Computed values

According to PBE0-1/3, As<sub>2</sub>SSe<sub>2</sub> (R-3m, No. 166) (-2.25% biaxial strain parallel to (0001)) has a calculated lowest direct band-gap energy E<sub>dir</sub> of 1.830 eV.
According to HSE06, Sr<sub>2</sub>PbO<sub>4</sub> (I4/mmm, No. 139) (at the lattice parameters of Sr<sub>2</sub>GeO<sub>4</sub>) has a calculated lowest direct band-gap energy E<sub>dir</sub> of 4.982 eV. Experiment gives unstrained Sr2PbO4 (orthorhombic Pbam) a band gap of 1.75 eV (powder, 300 K, UV-Vis diffuse reflectance).
At the DD-RSH-CAM level, Sr<sub>2</sub>Sb<sub>2</sub>O<sub>2</sub>S<sub>3</sub> (C2/m, No. 12) (+2.4% biaxial strain parallel to (001)) shows a calculated lowest direct band-gap energy E<sub>dir</sub> of 1.770 eV. Measurements on unstrained Sr2Sb2O2S3 (P21/c) find a band gap of 2.44 eV (powder, diffuse reflectance).
According to HSE06, IrBiSe (P213) has a calculated lowest direct band-gap energy E<sub>dir</sub> of 1.619 eV.
At the r2SCAN level, half-Heusler ZrIrSb (-3.6% biaxial strain parallel to (001)) shows a calculated lowest direct band-gap energy E<sub>dir</sub> of 2.099 eV. In experiments on unstrained ZrIrSb (F-43m), the smallest direct gap is 1.9 eV (powder, diffuse reflectance).
At the PBEsol level, ScInAl<sub>2</sub>N<sub>4</sub> (P-4m2, No. 115) (at 10 gigapascals) shows a calculated lowest direct band-gap energy E<sub>dir</sub> of 2.288 eV.
At the r2SCAN level, SbAsV2O8 (P2, monoclinic) shows a calculated lowest direct band-gap energy E<sub>dir</sub> of 2.422 eV.
At the ωB97X level, CaMgSe<sub>2</sub> (R-3m, No. 166) (at the lattice parameters of CaMgS<sub>2</sub>) shows a calculated lowest direct band-gap energy E<sub>dir</sub> of 9.032 eV.